Formula	Symmetry	Case	Functional	Remark	Result	experimental value
monoclinic TiMo3Ge8	No. 6	-	LDA	doubtful: it includes the strain energy of another functional's geometry	formation energy -0.27 eV/atom	-
LaLuO3	R-3c	-	GGA-PBEsol	without LO-TO splitting	highest zone-center phonon frequency 654 cm-1	-
cubic KBa2O6Br	No. 225	-	LDA	-	volume 14.3 Å³/atom	-
orthorhombic LaPd4Zn	No. 65	-	HSE06	-	theoretical band gap 0.00 eV	-
monoclinic Pb3GeTeSSe2	No. 12	-	GGA-PBEsol	-	volume 27.0 Å³/atom	-
Li2HgSiSe4	I-42m	-	vdW-DF2	-	volume 26.2 Å³/atom	-
triclinic C18H16N4O2	No. 2	under 4 GPa pressure	HSE06+D3(BJ)	-	theoretical smallest direct gap 2.371 eV	-
tetragonal BeCu2F4	No. 121	-	optB88-vdW	-	mean electron effective mass 0.72 m_e	-
Zr2WTi2C5	R3m	-	AM05	-	theoretical band gap 0.00 eV	-
tetragonal Hf2Ni2AlAs	No. 122	+2% uniaxial strain parallel to [001]	evGW@r2SCAN	-	theoretical band gap 1.06 eV	-
tetragonal ordered MgSn0.5Si0.5As2	No. 82	biaxial ε_∥ = -1%, (100) plane	GLLB-SC	-	hole mass (harmonic mean over directions) 0.302 m_e	-
trigonal Ni2In3	No. 164	-	r²SCAN	-	volume 17.6 Å³/atom	volume 17.65 Å³/atom (diffraction)